First-principles data

When unstrained InGaO3 (P63/mmc) is measured, the volume is 11.42 Å³/atom (diffraction). Within PET-OMat-S (machine-learned potential), monoclinic InGaO3 (+4.5% (010) biaxial strain) is found to have a volume of 13.7 Å³/atom.

In experiments on unstrained Cu2HgSnSe4 (I-42m), the volume is 24.25 Å³/atom (diffraction). Cu2HgSnSe4 (I-4) (-1% biaxial strain in the (001) plane) was studied in PBEsol+D3(BJ), where its volume equals 24.1 Å³/atom.

In the lab, Sn (I41/amd) shows a volume of 27.06 Å³/atom (298 K, diffraction). white tin (Sn) was studied in PET-OMat-S (machine-learned potential), where its volume equals 28.5 Å³/atom.

CoAuAg6In4 (Cm, #8) was studied in DFT (LDA), where its volume equals 17.2 Å³/atom.

Within MACE-MPA-0 (machine-learned potential), anti-K2NiF4-type Sr4Sb2O is found to have a volume of 31.0 Å³/atom.

Experimentally, TiN (Fm-3m) has a volume of 9.51 Å³/atom (diffraction). rock-salt TiN (Fm-3m, #225) was studied in TPSS, where its volume equals 9.6 Å³/atom.

In the lab, unstrained Mn5Si3 (P63/mcm) shows a volume of 12.44 Å³/atom (diffraction). Within DFT-PBEsol, Mn5Si3 (P63/mcm, #193) (+3% (0001) biaxial strain) is found to have a volume of 11.3 Å³/atom.

HfWO5 (Pmn21) (-1% biaxial strain in the (100) plane) was studied in DFT-r2SCAN, where its volume equals 14.0 Å³/atom.

Ge5Si3 (P3m1, #156) (+0.8% uniaxial deformation along [1-100]) was studied in Tersoff (force field), where its volume equals 21.7 Å³/atom.

Within DFT-PBEsol, In2Ga3AlN6 (Cm, #8) (-3% (001) biaxial strain) is found to have a volume of 12.0 Å³/atom.

W4TiN5 (I4/m) (at 3 GPa) was studied in DFT-r2SCAN, where its volume equals 10.2 Å³/atom.

Measurements on Fe2O3 (R-3c) find a volume of 10.04 Å³/atom (diffraction). Fe2O3 (R-3c, #167) was studied in CHGNet 0.3.0 (machine-learned potential), where its volume equals 10.7 Å³/atom.

Cd4ZnTe5 (Imm2, #44) was studied in Stillinger-Weber (force field), where its volume equals 32.8 Å³/atom.

Ta4VCN4 (Cm, #8) (-1.5% uniaxial deformation along [001]) was studied in DFT-r2SCAN, where its volume equals 10.5 Å³/atom.

La3Ti2FeO9 (P4/mmm, #123) (under 16 GPa pressure) was studied in DFT-PBE, where its volume equals 11.2 Å³/atom.

BaCrOF4 (Fdd2, #43) was studied in PBE+U, where its volume equals 14.8 Å³/atom.

In experiments on unstrained Li2MnO3 (C2/m), the volume is 8.24 Å³/atom (diffraction). Within MACE-MPA-0 (machine-learned potential), layered Li2MnO3 (C2/m) (-3% biaxial strain in the (001) plane) is found to have a volume of 8.3 Å³/atom.

Within DFT-PBEsol, VNbO4 (I41md, #109) (collinear AFM, moments changing sign from one (001) plane to the next) is found to have a volume of 10.8 Å³/atom.

Within PBE+U, double perovskite BaLaMn2O6 is found to have a volume of 12.4 Å³/atom.

As measured, Ta (P-421m) has a volume of 18.41 Å³/atom (diffraction). Within DFT-PBE, hexagonal close-packed Ta is found to have a volume of 18.6 Å³/atom.

Within DFT-r2SCAN, TiSiO4 (P2, #3) is found to have a volume of 16.3 Å³/atom.

GeSiO4 (P-3m1) was studied in SevenNet-0 (machine-learned potential), where its volume equals 19.1 Å³/atom.

In the lab, TaN (P6/mmm) shows a volume of 11.28 Å³/atom (diffraction). Within DFT-PBE, TaN (I41md, #109) is found to have a volume of 10.9 Å³/atom.

As2Sb2Se3Te3 (C2/m) was studied in DFT-PBEsol, where its volume equals 27.6 Å³/atom.

Within DFT-r2SCAN, Hf4CoIr3Sb4 (P-43m, #215) (+1.5% uniaxial deformation along [111]) is found to have a volume of 20.3 Å³/atom.

Within PBE+U, MgCo4O5 (P3m1, #156) is found to have a volume of 12.2 Å³/atom.

Within EAM (force field), WMo (R3, #146) (+0.5% uniaxial deformation along [1-100]) is found to have a volume of 16.6 Å³/atom.

HfSiCSn (R3m, #160) was studied in r2SCAN+rVV10, where its volume equals 17.2 Å³/atom.

Within DFT-PBE, LiCuAg6O4 (C2, #5) (-2% (010) biaxial strain) (remark: doubtful: the cells may differ in a second way, such as a distortion that only some of them made, so their differences needn't come from the stated change) is found to have a volume of 14.8 Å³/atom.

RbAlSiO4 (P63) was studied in DFT-PBEsol, where its volume equals 15.1 Å³/atom.

Mn2Pb3O8 (C2, #5) was studied in PBE+U, where its volume equals 16.1 Å³/atom.

Within PET-OMat-S (machine-learned potential), Ni3Ag3Bi2 (Pm, #6) is found to have a volume of 18.1 Å³/atom.